According to optB88-vdW, LuNi2Si2 (I4/mmm) (-3% biaxial strain in the (001) plane) has an average volume per atom of 14 A^3/atom.
According to GGA-PBEsol, Ca2BiTaO6 (P2_1/c) has an average volume per atom of 14 A^3/atom.
According to PET-OMAD-S (machine-learned potential), YSc4In2N7 (R3m) (-2% isotropic strain within the (11-20) plane) has an average volume per atom of 12 A^3/atom.
According to GGA-PBEsol, aluminium nitride (+0.75% isotropic strain within the (0001) plane) has an average volume per atom of 11 A^3/atom. Experiment gives unstrained AlN (P63mc) a volume of 10.43 Å³/atom (diffraction).